Simulation summary

| crystal | space group | system | measured | functional | volume [Å³/atom] |
|---|---|---|---|---|---|
| TiCl$_2$ | P$\bar{3}$m1 | external pressure of 1 GPa | - | DFT-LDA | 17 |
| HfW$_2$ZrSi$_4$ | Pm | - | - | GGA-PBEsol | 15 |
| AlScO$_3$ | C2/c | - | AlScO3 (Pnma): volume = 9.30 Å³/atom (diffraction) | r2SCAN meta-GGA | 9 |
| zinc blende ZnSe | - | +3.6% (001) biaxial strain | unstrained ZnSe (F-43m): volume = 22.76 Å³/atom (diffraction) | PET-MAD-S 1.6 (machine-learned potential) | 23 |